First-principles data

| Crystal | Space group | Method | Volume [Å³ per atom] | experiment |
|---|---|---|---|---|
| CoAl3 | Cmcm | r²SCAN | 13.6 | - |
| ThOs2 | Fd-3m | r²SCAN | 19.0 | volume 19.13 Å³/atom (diffraction) |
| Sc5Sb4Te | I4/m | r2SCAN+rVV10 | 25.1 | - |
| KCaPu2Br8 | P2/m | r2SCAN+rVV10 | 35.3 | - |